DFT results

crystal & symmetry & case & functional & result & experiment \\
\hline
KLiSi$_{2}$O$_{5}$ & P2$_{1}$ & - & DFT (r2SCAN) & V/N 13.1 A^3/atom & volume = 12.99 Å³/atom (150 K, diffraction) \\
Ga$_{8}$Nb$_{7}$SbO$_{32}$ & Cm & - & r2SCANh & calculated E$_{gap}$ 4.79 eV & - \\
Zr8TiNb7C16 & P-1 & - & DFT (r2SCAN) & shear modulus G 197 GPa; elastic modulus 474 GPa & - \\
Ti$_{2}$V$_{3}$C$_{4}$ & C2/m & Vac$_{\mathrm{C}}$ (q = 0) & DFT (r2SCAN) & M$_{tot}$(with vacancy) − M$_{tot}$(pristine) 0.67 Bohr magnetons & - \\
HfGe(110) surface & Immm & - & DFT (r2SCAN) & surface energy per unit area 1.15 J m-2 & - \\
Hf$_{4}$CN$_{2}$ & C2/c & - & DFT (r2SCAN) & ΔE$_{f}$ -1.48 eV atom⁻¹ & - \\
Hf$_{6}$C$_{5}$N & C2/m & anion: N & DFT (r2SCAN) & ΔE$_{rxn}$ for hydrolytic decomposition yielding NH$_{3}$ -1.63 eV per H₂O & - \\
LiAg$_{7}$Mg$_{16}$Al$_{8}$Te$_{32}$ & I-42m & - & HSEsol & calculated band gap including spin-orbit coupling 2.45 eV; mass density 4.50 g/cm³; formation energy ΔE$_{cp}$ relative to the most competing phases 5 meV/atom & - \\